compound & space group & system & experiment & theory & result \\
\hline
rhombohedral SnNb3(PO4)6 & R3, no. 146 & - & - & r2SCAN & elastic stiffness constant C11 135 GPa; elastic stiffness constant C12 35.8 GPa; elastic stiffness constant C13 51.5 GPa; elastic stiffness constant C33 67.1 GPa; elastic stiffness constant C44 42.3 GPa; elastic stiffness constant C14 -8.3 GPa \\
cubic NbVW2 intermetallic & F-43m, no. 216 & - & - & r2SCAN & ε′(633 nm) 1.8; imaginary part of the dielectric function at 633 nm 24 \\
tetragonal NaLiPdF6 (sodium lithium palladium fluoride) & P4_2nm, no. 102 & - & - & r2SCAN & computed band-gap energy 2.5 eV \\
trigonal AcCoRhO6 (actinium cobalt rhodium oxide) & P312, no. 149 & - & - & r²SCAN+U & antiferromagnetic-to-paramagnetic transition temperature 133 K; mean-field transition temperature TMF 170 K; Curie–Weiss temperature 86 K; energy span of the magnon dispersion 41 meV; maximum magnon velocity v_max 8.3 km s⁻¹; spin-wave velocity along the slowest direction 6.0 km s⁻¹ \\
Sr2PtTiO6 & P21/c & - & - & r2SCAN & nearest-neighbour Ti–O distance 1.95 Å; nearest-neighbour Pt–O distance 2.00 Å; nearest-neighbour Sr–O distance 2.54 Å \\
orthorhombic YGaAl intermetallic & Pnma, no. 62 & - & - & r2SCAN & spectral position of the reflectivity minimum 700 nm; reflectivity at the dip 52 % \\
HfRh2Si2 & I4/mmm & - & - & r2SCAN & enthalpy of formation -1.0 eV per atom \\
monoclinic Nb2Co4Zn3 intermetallic & C2/m, no. 12 & - & - & r2SCAN & Nb-4d N(EF) per eV per Nb atom 0.51; Co-3d N(EF) per eV per Co atom 0.36; Zn-3d N(EF) per eV per Zn atom 0.011 \\
tetragonal Ba2Pd4GaSn3 intermetallic & P-4m2, no. 115 & - & - & r2SCAN & average atomic basin volume of barium from Bader analysis 26.0 Å^3; average atomic basin volume of palladium from Bader analysis 23.8 Å^3; average atomic basin volume of gallium from Bader analysis 19.2 Å^3; average atomic basin volume of tin from Bader analysis 23.9 Å^3 \\
tetragonal CaTi4Rh5 intermetallic & P4/mmm, no. 123 & - & - & r2SCAN & elastic shear modulus 47.2 GPa; Young's modulus 128 GPa; Poisson's ratio ν 0.35; crystallographic density Dx 7.81 g/cm³; hydrostatic bulk modulus 144 GPa; universal elastic anisotropy (AU) 0.21 \\
CsTaWO6 & Imma & - & - & r2SCAN & electron mass parallel to the a-axis 0.92 m_e; electron mass parallel to the c-axis 3.9 m_e; electron m* (∥ b) 5.2 m_e \\
CuSnSbS4 & Imma & 121Sb Mössbauer spectrum & - & r2SCAN & δIS (Sb, rel. to InSb) -8.80 mm/s; signed quadrupole coupling constant (QCC) of Sb 1.28 mm/s; Vzz at the Sb nucleus -2.91 ×10²¹ V/m²; ηQ(Sb) 0.31 \\
orthorhombic RbPaF6 (rubidium protactinium fluoride) & Cmme, no. 67 & - & - & r²SCAN+rVV10 & effective hole mass parallel to b 4.0 m_e; hole effective mass along the a axis 7.7 m_e; m*h,∥c 25 m_e \\
Fe2CuGa & I4/mmm & - & Fe2CuGa (F-43m): saturation moment per atom 0.9 μB (polycrystal, 5 K, SQUID magnetometry at 5 T) & r2SCAN & net spin moment 1.3 μB/atom \\
orthorhombic NiPt6Al intermetallic & Fmmm, no. 69 & - & - & r2SCAN & 3d orbital population per Ni atom (occupied states) 8.7; centre of gravity of the occupied Ni 3d states with respect to the Fermi energy -2.03 eV; 5d orbital population per Pt atom (occupied states) 9.0; centre of gravity of the occupied Pt 5d states with respect to the Fermi energy -3.45 eV; 3p orbital population per Al atom (occupied states) 2.3; centre of gravity of the occupied Al 3p states with respect to the Fermi energy -4.77 eV \\
monoclinic BaCr(AsO4)2 & C2/m, no. 12 & - & - & HSE06 & computed band-gap energy 2.4 eV \\
triclinic Co5RhIr4 intermetallic & P-1, no. 2 & - & - & r2SCAN & enthalpy of formation 0.1 eV per atom \\
monoclinic Ti4NSe5 & C2/m, no. 12 & - & - & r2SCAN & free-carrier plasma frequency 2.28 eV; rms Fermi velocity ⟨v_F²⟩^(1/2) 2.84 ×10⁵ m/s; ρλ 28.9 ×10⁻¹⁶ Ω m²; minimum plasma frequency 0.94 eV; ħω_p (max) 3.49 eV; best-axis ρλ 13.1 ×10⁻¹⁶ Ω m² \\
Bi2GeS4 & R-3m & - & - & r²SCAN+rVV10 shifted to the HSE06 gap & refractive index perpendicular to the c axis at 589 nm 5.42; refractive index along the c axis at 589 nm 4.60 \\
triclinic Ba(AsF6)2 (barium hexafluoroarsenate) & P1, no. 1 & - & - & r²SCAN+rVV10 & mean atomic volume 14 Å³/atom \\
BaCa3Au4 & P4/mmm & - & - & r2SCAN & mean atomic volume 26 Å³/atom \\
monoclinic Pr3AsS5Cl2 & Cc, no. 9 & - & - & r2SCAN & electron density-of-states effective mass 1.7 m_e; effective conduction band density of states (300 K) 5.4e+19 per cm³; energy offset of the second conduction band from the first 0.27 eV; effective mass of a hole (m*h) 2.9 m_e; hole DOS effective mass 4.1 m_e; effective density of states in the valence band at 300 K 2.1e+20 per cm³ \\
Y3Co7Ga2 & R-3m & - & - & r2SCAN & mean atomic volume 15 Å³/atom \\
monoclinic RbPbTaS4 (rubidium lead tantalum sulfide) & P2_1/m, no. 11 & - & - & r²SCAN+rVV10 & average atomic basin volume of rubidium from Bader analysis 28.5 Å^3; average atomic basin volume of lead from Bader analysis 24.6 Å^3; average atomic basin volume of tantalum from Bader analysis 14.2 Å^3; average atomic basin volume of sulfur from Bader analysis 34.0 Å^3 \\
RhPdPt & Pmmn & - & - & r2SCAN & net spin moment 0.0 μB/atom \\
C8H9N3O2S2 & P-1 & - & - & r²SCAN+rVV10 & Pugh's ductility index (B/G) 2.14; longitudinal speed of sound 3.76 km s⁻¹; shear-wave speed cs 2.02 km s⁻¹; mean acoustic wave velocity 2.25 km s⁻¹; ΘD 312 K; κ_min 0.94 W/m-K \\
PdF2 & P21/c & - & - & r²SCAN+rVV10 & elastic stiffness constant C46 -0.1 GPa \\
orthorhombic CdSeO3 (cadmium selenite) & Pnma, no. 62 & - & - & r²SCAN shifted to the HSE06 gap & refractive index n along [100] at λ = 589 nm 1.92; refractive index nb at 589 nm 2.06; refractive index along the c axis at 589 nm 2.05 \\
Gd4ZrO4Se4 & C2/m & - & - & r2SCAN & electron density-of-states effective mass 1.1 m_e; effective conduction band density of states (300 K) 2.8e+19 per cm³; energy of the next same-spin conduction band above the lowest conduction band 1.08 eV; effective mass of a hole (m*h) 1.7 m_e; hole DOS effective mass 5.0 m_e; effective density of states in the valence band at 300 K 2.8e+20 per cm³ \\
orthorhombic Ca2MgWN4 (calcium magnesium tungsten nitride) & Pmn2_1, no. 31 & - & - & r2SCAN & average atomic basin volume of calcium from Bader analysis 13.2 Å^3; average atomic basin volume of magnesium from Bader analysis 5.7 Å^3; average atomic basin volume of tungsten from Bader analysis 12.6 Å^3; average atomic basin volume of nitrogen from Bader analysis 19.6 Å^3 \\
LiNpF4 & C2/c & - & - & HSE06 & computed lowest direct bandgap 4.03 eV \\
tetragonal CaLa2SiN & P4/mmm, no. 123 & - & - & r2SCAN & resistivity–mean free path product along the worst axis 23.7 ×10⁻¹⁶ Ω m² \\